Calculated properties

cubic aluminum antimonide (AlSb) in F-43m
functional: revPBE
E_f: -0.19 eV per atom
measured: formation enthalpy = -50.2 kJ/mol (zincblende, 300 K)

C14 TiCr2 in P63/mmc
functional: BEEF-vdW
net magnetic moment μ: 0.00 μB per atom

NaCl-type thorium mononitride
functional: SCAN
lattice constant a: 5.160 Å
measured: a = 5.159 Å (NaCl type, 298 K, melted, up to 1.2% oxygen impurity, Debye-Scherrer X-ray diffraction)

rock-salt quicklime
functional: r2SCAN+D4
lattice constant a: 4.784 Å
measured: a = 4.81 Å (cubic, powder, 298 K, X-ray diffraction)

ZB indium phosphide
functional: r2SCAN0
shear modulus of a randomly oriented polycrystal: 37.7 GPa
effective isotropic Young modulus Y: 96.9 GPa
Poisson's ratio (polycrystalline average): 0.284
elastic constant C11: 108 GPa
elastic constant C12: 58.4 GPa
elastic constant C13: 58.4 GPa
measured: shear modulus = 36.5 GPa (zincblende, isotropic polycrystal average), Young's modulus = 89 GPa, Poisson's ratio = 0.369 (zincblende, 300 K, stress and strain within {111} plane; derived from measured elastic constants, ultrasonic wave velocity), C11 = 102.2 GPa (zinc-blende, single crystal, 298 K, average of three measurements, ultrasound velocity), C12 = 57.6 GPa (single crystal, 298 K)

pyrite-type PtSb2 in Pa-3
functional: LAK
lattice constant a: 6.628 Å
measured: a = 6.44 Å (pyrite type)

ZB indium arsenide
functional: HSE06+D3
lattice constant a: 6.026 Å
measured: a = 6.058 Å (zincblende, 300 K)

rock-salt silver(I) fluoride in Fm-3m
functional: PET-MAD (a learned potential that was trained on r2SCAN), at its own relaxed structure and not DFT's
atomic volume: 14.9 Å3/atom
measured: volume = 14.89 Å³/atom (diffraction)

SrMg3SiN4 in I41/a
functional: HSE06+D3
atomic volume: 12.0 Å3/atom
measured: volume = 12.40 Å³/atom (293 K, diffraction)

rock-salt barium sulfide, at the r2SCAN+rVV10 geometry
functional: QSGW
theoretical min. direct gap: 4.71 eV
measured: smallest direct gap = 3.94 eV (NaCl type, single crystal, 2 K, direct gap at X point)

hexagonal Mn3Ge
functional: HSE
E_f: -0.08 eV per atom

tetragonal diiron boride
functional: RPBE
atomic volume: 9.2 Å3/atom
measured: volume = 9.24 Å³/atom (diffraction)

hcp technetium in P63/mmc
functional: HSE
atomic volume: 13.9 Å3/atom
measured: volume = 14.30 Å³/atom (diffraction)

rock-salt potassium bromide in Fm-3m
functional: vdW-DF-cx
bulk modulus K: 14 GPa
measured: bulk modulus = 14.8 GPa

orthorhombic CsPbI2Br in Pnma
functional: r2SCAN+rVV10
crystal cohesive energy: 2.93 eV per atom

yttrium iron garnet (YIG)
functional: DFT-LDA
lattice constant a: 12.087 Å
measured: a = 12.38 Å (garnet, undoped)